First-principles data

According to r2SCAN, TaCaN2 in P4/nmm has a volume of 14.9 Å³/atom.
At the r2SCAN+rVV10 level, Sr3As11P3 in P1 shows a volume of 26.4 Å³/atom.
According to PBE, Pt6TaHf in Pmm2 has a volume of 16.2 Å³/atom.
According to r2SCAN, SrS3 in P4bm has a volume of 22.8 Å³/atom.
At the r2SCAN level, In2AuNa in Cmcm shows a volume of 23.1 Å³/atom.
At the r2SCAN level, PtSiS in P213 shows a volume of 16.3 Å³/atom.
According to vdW-DF-cx, Pb2SrCl6 in P-62m has a volume of 24.7 Å³/atom.
At the r2SCAN level, MoLiAsO6 in R3 shows a volume of 10.1 Å³/atom. Experiment gives MoLiAsO6 (Pna21) a volume of 11.39 Å³/atom (diffraction).